orthorhombic tridymite (silica) (C2221) was studied in non-SCC DFTB (tight binding), where its cell volume per atom equals 13.9 Å3/atom. Experimentally, SiO2 (C2221) has a volume of 15.08 Å³/atom (diffraction).
MoSiO4 (Cmmm) was studied in PET-OMat-S (machine-learned potential), where its cell volume per atom equals 9.9 Å3/atom.
SnPb2HgSeTe3 (Pm) was studied in DFT-LDA, where its cell volume per atom equals 29.5 Å3/atom.
palladium sulfide (P42/mmc) was studied in r2SCAN+rVV10, where its cell volume per atom equals 18.6 Å3/atom. In experiments on PdS (P42/m), the volume is 17.07 Å³/atom (diffraction).
Pb3SnO4 (Pm) was studied in PBE+D3(BJ), where its cell volume per atom equals 18.8 Å3/atom.
Within MACE-MPA-0 (machine-learned potential), Ti2NiSn (Ama2) is found to have a cell volume per atom of 16.4 Å3/atom.
Within DFT (PBE), MoPAs (Cmc21) is found to have a cell volume per atom of 16.0 Å3/atom.
Within r2SCAN meta-GGA, fcc copper is found to have a cell volume per atom of 11.4 Å3/atom. When it is measured, the volume is 11.50 Å³/atom (diffraction).
CaY2TeSe3 (Pm) was studied in PET-OMat-S (machine-learned potential), where its cell volume per atom equals 30.4 Å3/atom.
Within GFN1-xTB (tight binding), Ga4AlAs3PSb (Cm) is found to have a cell volume per atom of 24.1 Å3/atom.
Within DFT (PBE), CdZn2O3 (Cmc21) is found to have a cell volume per atom of 13.7 Å3/atom.
Within r2SCAN meta-GGA, 6H-ZnS (P63mc) is found to have a cell volume per atom of 19.6 Å3/atom. In the lab, ZnS (4-layer polytype, P63mc) shows a volume of 19.81 Å³/atom (diffraction).
zinc-blende SiGe (F-43m) was studied in PW91, where its cell volume per atom equals 22.0 Å3/atom.
Within DFT (PBE), Mo2CoNi (Pmmm) is found to have a cell volume per atom of 13.1 Å3/atom.
Cs2MnH6 (Fm-3m) was studied in DFT (PBEsol), where its cell volume per atom equals 19.1 Å3/atom.
Within DFT (PBEsol), Ge2Sb2S5 (Cm) is found to have a cell volume per atom of 22.5 Å3/atom.